First-principles data

| formula | symmetry | system | functional | remark | result | experimental value |
|---|---|---|---|---|---|---|
| Al8Ir3Ti | Cmmm, No. 65 | - | DFT-PBE | - | volume 18.1 Å³ per atom | - |
| scrutinyite-type SnO2 | - | - | DFT-PBEsol | - | lowest optical phonon at the zone centre (negative if imaginary) 135.7 cm⁻¹ | - |
| SnHfPb2O6 | I4mm, No. 107 | - | HSE06@PBE | - | computed smallest direct gap 3.796 eV | - |
| Heusler FeCo2Ge | Fm-3m | - | DFT-PBEsol | - | formation energy -0.19 eV per atom | formation enthalpy = -46.39 kJ/mol (powder, 298 K, high-temperature direct synthesis calorimetry) |
| Cs6ZnSnS6 | Cm | - | PET-OMat-S+D3(BJ) (machine-learned potential) | - | volume 36.1 Å³ per atom | - |
| MoHfN2 | P-6m2, No. 187 | - | DFT (LDA) | doubtful: it includes the strain energy of another functional's geometry | formation energy -1.25 eV per atom | - |
| B27 FeB | - | spin polarisation off | DFT-PBE | - | density of states within about 0.2 eV of the Fermi level 1.256 states/eV per atom | - |
| AgMg | Pm-3m, No. 221 | - | DFT (LDA) | - | density of states within about 0.2 eV of the Fermi level 0.266 states/eV per atom; mean Fermi velocity 13.39 10⁵ m/s | - |
| BiLuO3 | P3m1 | - | PBE+D3 | - | hole mass (harmonic mean over directions) 0.460 m_e; shear modulus (Hill average) 25.69 GPa; Young's modulus (Hill average) 72.28 GPa; elastic constant C11 185.3 GPa; elastic constant C12 132.2 GPa | - |
| CuScTe2 | P3m1, No. 156 | - | DFT-PBE | doubtful: the gap is so narrow that the bands may be inverted | electron effective mass 0.58 electron masses | - |
| GeGa3SbSe7 | P3m1 | - | rVV10 | without LO-TO splitting | highest zone-center phonon 216 cm⁻¹ | - |
| SiC | P3m1, No. 156 | ε_[0001] = +3%, uniaxial | EDIP (force field) | - | energy relative to the unstrained cell 11.65 meV/atom; uniaxial stress, positive in tension 12.01 GPa | - |